Q: What does DFT-PBEsol give for thortveitite-type magnesium pyroarsenate?
A: The calculated band gap is 3.19 eV.

Task: estimate the DFT-HSE06 result for the neutral O vacancy in cubic copper(I) oxide [Pn-3m] (supercell size: 24 atoms).
Answer: calculated widest gap near the Fermi level 2.212 eV and calculated gap between filled and empty levels 2.212 eV
When undoped Cu2O (Pn-3m) is measured, the band gap is 2.17 eV (0 K).

Q: What does DFT-PBEsol give for the neutral Te vacancy (next to 4 Zn) in orthorhombic ordered Cd0.2Hg0.4Zn0.4Te [Imm2] (supercell size: 30 atoms)?
A: The mean outward shift of the defect site's first shell of neighbours is -0.065 Å and the largest shift of a host atom is 1.576 Å.

Task: estimate the HSE06@PBE result for a two-dimensional structure of monoclinic ordered W0.5Mo0.5Te2 [C2/m] (2L).
Answer: calculated smallest direct gap 1.470 eV

Q: What does DFT-PBEsol give for the (11-20) surface of CdZnS2 [P3m1] (7.9 Å film)?
A: The surface energy is 0.36 J/m2.

Q: What does DFT-PBE give for orthorhombic Ga3PN2 [Cmc21]?
A: The highest zone-centre vibration of the computed cell is 584.1 cm⁻¹ and the energy of mixing from GaP and GaN in the P3m1 structure is 118.8 meV/atom.

Q: What does DFT (LDA) give for a two-dimensional structure of orthorhombic ordered TlCl0.5I0.5 [Amm2] (2L) (remark: doubtful)?
A: The electron affinity is 3.56 eV.

Q: What does DFT-PBE give for beta-gallium(III) oxide (001) [C2/m] (film 22.9 angstroms in thickness)?
A: The calculated smallest direct gap is 0.971 eV.
In the lab, bulk Ga2O3 (β, C2/m) shows a smallest direct gap of 4.9 eV (ARPES).

Q: What does DFT-PBE give for a Fe substitutional on Ni in cubic NiVSi [F-43m] (x_Fe = 25%)?
A: The net spin moment of the cell is 1.454 μB and the largest spin moment on one atom is 0.314 μB.

Q: What does DFT-PBE give for 15R-zinc sulphide (11-20) (film 7.7 angstroms in thickness)?
A: The ionization energy is 6.17 eV.
In experiments on ZnS (phase not stated), the ionisation energy is 7.5 eV (photothreshold).

Q: What does PET-MAD-S 1.6 (machine-learned potential) give for tetragonal NbTaN [P4/nmm]?
A: The volume is 13.0 Å³/atom.

Q: What does HSE06@PBE give for a film with its surfaces parallel to the (10-10) planes of barium chloride (t ≈ 14 Å, outermost Cl atoms replaced with I)?
A: The electron affinity is 2.46 eV.

Q: What does DFT-PBE give for the (100) surface of TiTaS2 [Imm2] (4.9 Å film)?
A: The mean distance to the nearest neighbour is 2.464 Å, the distance between the film's outermost nuclei is 3.711 Å and the shortest distance between two atoms is 2.417 Å.

Q: What does DFT-PBEsol give for a Fe substitutional on Zn in trigonal ordered Cd0.5Zn0.5O [P3m1] (biaxially strained by -0.75% in the ordered crystal's own (0001) plane, 1 out of 9) (remark: doubtful: the moment doesn't fit the electron count, so bands are partly filled on this k-mesh)?
A: The net spin moment of the cell is 4.667 μB and the largest spin moment on one atom is 3.800 μB.

Task: estimate the SevenNet-0 (machine-learned potential) result for the (100) surface of Sr2HfSnO6 [I4/m] (11.3 Å film).
Answer: surface energy 1.08 J/m2

Q: What does r2SCAN+D3(BJ)-ATM give for InGaAsSb [R3m]?
A: The volume is 28.3 Å³/atom.

Q: What does SCAN give for theta-aluminum oxide (001) (film 10.9 angstroms in thickness) (remark: doubtful: it includes the strain energy of another functional's geometry)?
A: The surface energy is 1.75 J/m2.
In the lab, Al2O3 (phase not stated) shows a mean surface energy of 0.9 J/m².

Task: estimate the DFT (LDA) result for the (11-20) surface of wurtzite BP [P63mc] (9.5 Å film).
Answer: electron affinity 4.58 eV

Task: estimate the DFT-PBEsol result for bcc iron (110) [Im-3m] (film 12.0 angstroms in thickness) (remark: doubtful: it includes the strain energy of another functional's geometry).
Answer: surface energy 2.88 J/m2
In experiments on Fe (Im-3m), the mean surface energy is 1.95 J/m² (in ultra high vacuum or helium).

Task: estimate the rev-vdW-DF2 result for a two-dimensional structure of monoclinic ordered PdTe0.5Se1.5 [P21] (2L) (remark: doubtful).
Answer: ionization energy 4.97 eV

Q: What does vdW-DF-C09 give for the neutral H interstitial in trigonal ordered ZnS0.5Te0.5 [P3m1] (36-atom cell, μ_i = μ_i(pure element)) (remark: doubtful: it includes the strain energy of another functional's geometry)?
A: The defect formation energy is 1.44 eV.

Task: estimate the WC result for cubic ordered Mg0.75Zn0.25Se [P-43m].
Answer: hole mass (harmonic mean over directions) 0.410 m_e and energy of mixing from ZnSe and MgSe in the F-43m structure 12.54 meV/atom

Q: What does HSE06@PBE give for the (001) surface of monoclinic GaAlO3 [C2/m] (5.5 Å film)?
A: The calculated band gap is 3.87 eV.
As measured, GaAlO3 (alloy, R-3c) has a band gap of 6.45 eV (film, XPS energy-loss onset).

Task: estimate the DFT-PBEsol result for trigonal NiTeSe (11-20) [P3m1] (film 7.4 angstroms in thickness).
Answer: work function 4.81 eV